Simulation summary

[r2SCAN+D3(BJ)] InGa2N3 (space group Cmc21): hole mass (harmonic mean over directions) = 0.377 m_e, highest zone-centre vibration of the computed cell = 677.2 cm⁻¹
[r2SCAN] triclinic ZnCd5W2N8 (space group P1, #1): hole mass (harmonic mean over directions) = 1.289 m_e, energy of mixing from Zn3WN4 and Cd3WN4 in the Pmn21 structure = 4.978 meV/atom
[LDA] trigonal In2SeS (space group P3m1, #156), freestanding sheet, 3 layers thick: hole mass (harmonic mean over directions) = 1.713 m_e
[PBE] B2 cesium chloride: hole mass (harmonic mean over directions) = 1.295 m_e
[rev-vdW-DF2] 3R-molybdenum disulfide (space group R3m, #160): hole mass (harmonic mean over directions) = 0.729 m_e; vs lab value: MoS2 (2H, P63/mmc): hole mass 0.8 m_e (in the basal plane, 20 K, ARPES)
[PBEsol] monoclinic Hg2Al3InSe8 (space group C2, #5): hole mass (harmonic mean over directions) = 0.297 m_e, energy of mixing from HgIn2Se4 and HgAl2Se4 in the I-4 structure = 1.417 meV/atom
[PBE+D3(BJ)] monoclinic Sn5S9Se (space group Cm, #8), freestanding sheet, 2 layers thick: hole mass (harmonic mean over directions) = 0.461 m_e
[PBE] tetragonal Ba4ZrSnHf2O12 (space group I4/mmm, #139) (remark: doubtful): hole mass (harmonic mean over directions) = 1.234 m_e
[PBE+D3(BJ)] monoclinic indium monosulfide (InS) (space group C2/m, #12), freestanding sheet, 5 layers thick: hole mass (harmonic mean over directions) = 0.801 m_e
[PBE] orthorhombic Li2TaNbO6 (space group Amm2, #38): hole mass (harmonic mean over directions) = 3.288 m_e, shear modulus (Hill average) = 20.88 GPa, Young's modulus (Hill average) = 56.92 GPa, Poisson's ratio (Hill average) = 0.363, longitudinal speed of sound in a polycrystal = 4.679 km/s
[PBE+D3] Sb8Te7S5, freestanding sheet (remark: doubtful): hole mass (harmonic mean over directions) = 1.036 m_e
[GLLB-SC] Ga2TeS, freestanding sheet: hole mass (harmonic mean over directions) = 0.192 m_e